crystal	space group	case	functional	remark	result	experiment
SrInGeH	P3m1, no. 156	-	WC	doubtful	electron effective mass 0.24 electron masses	-
Cs2KOBr	P4/mmm, no. 123	-	HSE06	-	volume 35.9 Å³ per atom	-
L12-ordered CrPt3	-	+0.75% biaxial strain in the (110) plane	PET-OMat-S (machine-learned potential)	-	energy relative to the unstrained cell 1.876 meV/atom; mean in-plane stress, positive in tension 2.670 GPa	-
NiSnSeS2	C2/m, no. 12	-	HSE06	-	calculated band gap 2.00 eV	-
TiNbSiC	P-6m2, no. 187	on the lattice of TiNbGaC	r²SCAN	-	mean distance to the nearest neighbour 2.316 Å; mean distance from the Si site to its 12 nearest neighbours 2.933 Å	-
GaAlN2	R3m	at 6 GPa	PBEsol on HSE06 bands with spin–orbit coupling	-	electron mobility at 300 K (mean over directions) 1247 cm²/(V s); electron mobility at 300 K (in the basal plane) 1226 cm²/(V s); electron mobility at 300 K (along c) 1290 cm²/(V s); hole mobility at 300 K (mean over directions) 66.40 cm²/(V s); hole mobility at 300 K (in the basal plane) 90.94 cm²/(V s)	Al0.5Ga0.5N (alloy, P63mc): electron mobility = 74 cm²/(V s) (film, 4.4e+18 carriers per cm³, n-type, Si-In co-doped), electron mobility = 33.6 cm²/(V s) (film, doped, 1.4e+18 carriers per cm³, 295 K, Hall mobility, van der Pauw Hall effect); Al0.5Ga0.5N (alloy, wurtzite, P63mc): hole mobility = 2.7 cm²/(V s) (film, 2.2e+17 carriers per cm³, p-type, Mg-doped, on AlN/sapphire template)
Sc3Zr2TiCo6	Cmmm, no. 65	-1.2% biaxial strain in the (001) plane	PBEsol	without LO-TO splitting	highest zone-center phonon 291 cm⁻¹	-
chalcopyrite cadmium germanium arsenide	-	-	HSE06	-	calculated smallest direct gap 0.453 eV	band gap = 0.53 eV